Computed values

Calculations on rock-salt ZrN (Fm-3m) (at 4 GPa) with PBEsol yield an average volume per atom of 11.6 A^3/atom. When ZrN (Fm-3m) at ambient pressure is measured, the volume is 11.99 Å³/atom (diffraction). Calculations on AlB2-type ZrB2 (P6/mmm) (+1.6% uniaxial strain along [11-20]) with r2SCAN yield an electrical resistivity at 300 K of 5.5 micro-ohm cm. Experiment gives unstrained ZrB2 (AlB2-type hexagonal, P6/mmm) a resistivity of 10 μΩ cm (ceramic, 300 K, four-probe ac resistivity). Calculations on hexagonal close-packed osmium (P = 3 GPa) with r2SCAN yield a density of states N(E) averaged over approximately EF ± 0.2 eV of 0.549 states/eV per atom, an average vF of 8.279 10⁵ m/s, an orientationally averaged unscreened plasma frequency of 8.676 eV, an ωp (basal plane) of 8.146 eV, an intraband plasma energy for polarisation parallel to the c axis of 9.649 eV and a ρ × λ (directional average) of 5.555 10⁻¹⁶ Ω m². Calculations on InAl2P2N (I-4m2) with PET-OMAD-S (machine-learned potential) yield a formation energy per atom of -0.47 eV per atom. Calculations on tetragonal B2PSb (P-4m2, tetragonal) (P = 4 GPa) with PBEsol yield a unit-cell parameter a of 3.399 angstrom, a lattice parameter c of 4.874 angstrom, a ρ of 5.141 g cm⁻³, a mean nearest-neighbour distance of 2.045 angstrom, a minimum first-shell distance around Sb of 2.199 angstrom and a distance from Sb to its farthest first-shell neighbor of 2.199 angstrom. With r2SCAN, we obtain for AlB2-type magnesium diboride (P6/mmm, hexagonal) ([0001] axis strained uniaxially by +0.8%) an average volume per atom of 9.6 A^3/atom. When unstrained MgB2 (P6/mmm) is measured, the volume is 9.68 Å³/atom (diffraction). With PET-OMAD-S (machine-learned potential), we obtain for tetragonal lithium cyanamide (I4/mmm, tetragonal) ([001] axis strained uniaxially by +2%) an energy relative to the unstrained structure of 1.436 meV/atom and a longitudinal stress in uniaxial tension (+) or compression (−) of 2.051 GPa. Calculations on cubic Na4BrF3 (Pm-3m, cubic) with r2SCAN (remark: doubtful: it includes the strain energy of another functional's geometry) yield a formation energy per atom of -2.45 eV per atom. With SevenNet-0 (machine-learned potential), we obtain for tetragonal AlMo2Nb (P4/mmm, tetragonal) (remark: doubtful: it relaxed to a cell whose proportions differ from the given one's by over 8%; without LO-TO splitting) a highest Γ-point phonon frequency of 264 1/cm. Calculations on tetragonal ordered Sc0.5Al0.5N (P4/nmm, tetragonal) (+0.8% isotropic strain within the (001) plane) with PBEsol yield a B0 of 213 GPa. With PBEsol, we obtain for rock-salt titanium nitride (Fm-3m, cubic) (+1% isotropic strain within the (110) plane) an electrical resistivity at 300 K of 15.3 micro-ohm cm. As measured, unstrained TiN (NaCl type, Fm-3m) has a resistivity of 22 μΩ cm. Calculations on BaCu2S2 (I4/mmm) (-3% biaxial strain in the (001) plane) with PBEsol yield a unit-cell parameter a of 3.724 angstrom, a lattice parameter c of 12.75 angstrom, a ρ of 6.170 g cm⁻³, a mean nearest-neighbour distance of 2.513 angstrom, a minimum first-shell distance around Ba of 3.164 angstrom and a distance from Ba to its farthest first-shell neighbor of 3.164 angstrom. Experiment gives unstrained BaCu2S2 (I4/mmm) a = 3.91 Å. Calculations on A15 SnV3 with LDA yield a computed electronic band gap of 0.00 eV. Measurements on it find a band gap of 0 eV (a metal, no gap). With PBE, we obtain for In2BP3 (I-4m2) a computed electronic band gap of 0.28 eV. With LDA, we obtain for B2 AgMg (Pm-3m, cubic) an average volume per atom of 17.0 A^3/atom. Experiment gives it a volume of 18.16 Å³/atom (diffraction). Calculations on graphite (carbon) (P63/mmc, hexagonal) (+1% isotropic strain within the (0001) plane) with rev-vdW-DF2 yield an elastic stiffness coefficient c44 of 10.98 GPa, an energy relative to the unstrained structure of 6.277 meV/atom, an avg. in-plane stress (+ = tension) of 11.87 GPa and a polycrystalline Poisson's ratio ν (Hill average) of 0.180. In the lab, unstrained C (graphite, P63/mmc) shows a C44 of 4.5 GPa (single crystal, 293 K) and a Poisson's ratio of 0.31 (polycrystal, 298 K, isotropic graphite, extrapolated to zero porosity). Calculations on trigonal palladium ditelluride (P-3m1, trigonal) with PBEsol (remark: without LO-TO splitting) yield a highest Γ-point phonon frequency of 185 1/cm. With PBEsol, we obtain for cubic potassium tantalate (remark: without LO-TO splitting) a highest Γ-point phonon frequency of 532 1/cm. When it is measured, the highest zone-centre phonon is 546 cm⁻¹ (single crystal, 300 K, hyper-Raman scattering). With PBEsol, we obtain for trigonal WTaGe (P3m1, trigonal) a θD^el of 277.4 K. Calculations on fluorite-type LuH2 (Fm-3m) with PBEsol yield a total EPC strength λ of 0.271 and an electronic mean free path at T = 300 K of 11.78 nm. Calculations on hexagonal HfWN2 (P-6m2, hexagonal) with r2SCAN yield an elastic stiffness coefficient c33 of 633.0 GPa, an elastic stiffness coefficient c44 of 193.9 GPa, a polycrystalline Poisson's ratio ν (Hill average) of 0.228, a speed of sound (longitudinal, polycrystalline) of 6.328 km/s, a polycrystalline transverse sound velocity of 3.755 km/s and a θD^el of 557.4 K. Calculations on Mo2PtCu (P4mm) with SCAN yield a computed electronic band gap of 0.00 eV. Calculations on hexagonal close-packed yttrium with r2SCAN yield a ρ0λ within the basal plane of 16.44 10⁻¹⁶ Ω m² and a ρ × λ parallel to the c axis of 6.363 10⁻¹⁶ Ω m². Calculations on wurtzite silver bromide (P63mc, hexagonal) with PBEsol yield a ρ of 5.397 g cm⁻³, a mean nearest-neighbour distance of 2.655 angstrom, a unit-cell parameter a of 4.356 angstrom, a lattice parameter c of 7.032 angstrom and a mean Br-site bond distance (CN = 4) of 2.658 angstrom. Experiment gives AgBr (Fm-3m) a density of 6.476 g/cm³. With r2SCAN, we obtain for B2 YZn (Pm-3m) (-1.5% uniaxial strain along [001]) a density of states N(E) averaged over approximately EF ± 0.2 eV of 0.915 states/eV per atom, an average vF of 3.713 10⁵ m/s, an orientationally averaged unscreened plasma frequency of 4.514 eV, an ωp (basal plane) of 4.551 eV, an intraband plasma energy for polarisation parallel to the c axis of 4.439 eV and a ρ × λ (directional average) of 11.01 10⁻¹⁶ Ω m². Calculations on cubic gallium arsenide ([110] axis strained uniaxially by +2.4%) with GFN1-xTB (tight binding) yield an energy relative to the unstrained structure of 3.157 meV/atom and a longitudinal stress in uniaxial tension (+) or compression (−) of 1.724 GPa. With WC, we obtain for tetragonal Ga2Cd2Sr (I4/mmm, tetragonal) a density of states N(E) averaged over approximately EF ± 0.2 eV of 0.350 states/eV per atom. Calculations on cubic titanium (Fm-3m, cubic) with PBEsol yield a density of states N(E) averaged over approximately EF ± 0.4 eV of 1.632 states/eV per atom, an orientationally averaged unscreened plasma frequency of 6.024 eV and a ρ × λ (directional average) of 5.272 10⁻¹⁶ Ω m². When Ti (P63/mmc) is measured, the plasma energy is 2.52 eV (Drude fit by eye to infrared optical constants). Calculations on tetragonal Al2InBN4 (P-42m, tetragonal) ([001] axis strained uniaxially by +2%) with PBEsol yield a B0 of 204 GPa. Calculations on rock-salt TiC (Fm-3m) (at 3 GPa) with PBE yield a computed electronic band gap of 0.00 eV. Calculations on bcc potassium (P = 4 GPa) with PBE yield an elastic stiffness coefficient c44 of 5.58 GPa and a polycrystalline Poisson's ratio ν (Hill average) of 0.418. As measured, K (bcc, Im-3m) at ambient pressure has a C44 of 1.88 GPa (single crystal, 295 K, adiabatic) and a Poisson's ratio of 0.35 (298 K, annealed). Calculations on fcc niobium dihydride ([001] axis strained uniaxially by +2.4%) with r2SCAN yield a density of states N(E) averaged over approximately EF ± 0.2 eV of 0.328 states/eV per atom, an average vF of 5.516 10⁵ m/s, an orientationally averaged unscreened plasma frequency of 5.998 eV, an ωp (basal plane) of 5.862 eV, an intraband plasma energy for polarisation parallel to the c axis of 6.263 eV and a ρ × λ (directional average) of 8.193 10⁻¹⁶ Ω m².